Calculated properties

Formula  Symmetry  System  experiment  Theory  Remark  Result
Ti₂ZnN  Cmcm  -  -  RPBE  +0.83 eV on another face  difference in adsorption energy (H minus OH) calculated with the RPBE functional 0.26 eV
SrCa7Ge16O40  C2  -  -  hybrid DFT (HSE06)  -  ΔEf -2.14 eV atom⁻¹
Hf₅Sn₃C  P6₃/mcm  -  -  DFT (r2SCAN)  -  K0 130 GPa
YMnCo3B  P6/mmm  -  -  DFT (r2SCAN)  -  K0 133 GPa
TaReO6  P21/m  -  -  r2SCAN+rVV10  -  modulus of elasticity in shear 80 GPa; elastic modulus 158 GPa
Sr16CaZn7P16  P1  -  -  HSEsol  -  atomic volume 25.2 A^3/atom
Cr₃(PO₄)₂  P2₁/c  (10-2) slab  -  r2SCAN+U+rVV10  -  surface energy γ 0.92 J m⁻²
ZnSiSb2  I-42d  -  -  r2SCAN+rVV10  -  atomic volume 27.1 A^3/atom
Y₃U₂Ru₄  C2/m  (20-1) slab  -  RPBE  -  H adsorption energy (RPBE) -0.81 eV; RPBE adsorption energy of CO -2.019 eV; difference in adsorption energy (H minus CO) calculated with the RPBE functional 1.21 eV
Be2Si2As3P  C2  -  -  r2SCAN+rVV10  -  theoretical density 3.76 g/cm^3; formation energy ΔEcp relative to the most competing phases 3 meV per atom; E_coh 4.10 eV atom⁻¹
pyrite-type MgSe₂  -  -  -  evGW0  -  calculated bandgap energy 3.44 eV
Sr₃GaAlP₄  C2  (101) slab  -  r2SCAN+rVV10  -  valence band maximum below the vacuum level 3.90 eV
NaCl-type BaPo  -  -  density = 6.3 g/cm³ (halite type)  r2SCAN+rVV10  -  theoretical density 6.29 g/cm^3; formation energy ΔEcp relative to the most competing phases -279 meV per atom; E_coh 4.20 eV atom⁻¹
ScPtAl  Pnma  (201) slab  -  DFT (r2SCAN)  -  surface energy γ 1.63 J m⁻²
BiTa₇O₁₉  P-6c2  -  -  hybrid DFT (HSE06)  -  net spin moment 0.00 μB/atom
Sc₅Te  P4/mmm  -  -  DFT (r2SCAN)  -  theoretical density 4.05 g/cm^3; formation energy ΔEcp relative to the most competing phases 87 meV per atom; E_coh 4.11 eV atom⁻¹; N(EF) 0.92 per eV per atom
triclinic BiNiO₃  -  -  -  r2SCAN+U+rVV10  -  net spin moment 0.00 μB/atom
ilmenite-type ZnTiO3  R-3  -  -  derived from r2SCAN, and from the RPA on the lowest face (on RPBE's orbitals, with r2SCAN's relaxation)  -  RPA-based ideal brittle fracture toughness KG 0.478 MPa √m
Sr₈Rh₁₆B₁₆F  C2  spin polarization neglected  -  DFT (r2SCAN)  -  theoretical density 6.89 g/cm^3; E_coh 5.58 eV atom⁻¹; N(EF) 0.199 per eV per atom
La₄Pb₂C  I4/mmm  -  -  DFT (r2SCAN)  -  atomic volume 32.1 A^3/atom
Fe2Ni3  I4/mmm  neutral Fe vacancy, Fe-rich  -  DFT (r2SCAN)  -  defect formation enthalpy ΔHf 1.97 eV
MoPdSi  Pnma  neutral palladium vacancy defect, at the Pd-rich extreme  -  DFT (r2SCAN)  -  defect formation enthalpy ΔHf 1.64 eV
Al₂VO₅  Cmcm  bands: r2scan, kelvin: 600  -  r2SCAN+DMFT on the frontier bands at 600 K, paramagnetic  -  paramagnetic gap from DMFT on the frontier bands 3.1 eV; long-lived local moment along one axis from paramagnetic DMFT on the frontier bands 1 μB
ZnBe₃Te₄  I-42m  -  -  r2SCAN+rVV10  -  ΔEf -0.47 eV atom⁻¹
TiV3C4  Pm-3m  no spin  -  DFT (r2SCAN)  -  theoretical density 5.62 g/cm^3; E_coh 6.78 eV atom⁻¹; N(EF) 0.492 per eV per atom
Ba₂Ag₂Sn  C2/c  -  -  DFT (r2SCAN)  -  K0 37 GPa
MnP-type NiSi  -  Ga at infinite dilution  -  DFT (r2SCAN)  -  ΔH_sol(Ga) -0.15 eV; Ga dissolution enthalpy under solute-saturated conditions 0.13 eV; ΔV_rel(Ga) 1.9 Å^3
Ag16In8Al8PoSe31  P1  -  -  HSEsol  -  theoretical density 5.56 g/cm^3; formation energy ΔEcp relative to the most competing phases 6 meV per atom
BaBe₃O₄  P-62c  -  -  DFT (r2SCAN)  -  atomic volume 10.8 A^3/atom
Bi₂O₂Se  I4/mmm  (001) slab  -  band alignment (HSE06, as a correction to r2SCAN+rVV10)  about 1.2 eV less on a face of like energy  HSE06 valence band offset (hole barrier) from CdTe at the most stable surface 0.08 eV
Ti₅Si₃  P6₃/mcm  -  bulk modulus = 140 GPa (single crystal, Hill average of elastic constants measured by resonance)  r2SCAN+rVV10  -  K0 151 GPa
FeCo₃Ni₃  P6₃/m  (0001) slab  -  RPBE  -  H adsorption energy (RPBE) -0.41 eV; RPBE adsorption energy of OH -0.14 eV; difference in adsorption energy (H minus OH) calculated with the RPBE functional -0.27 eV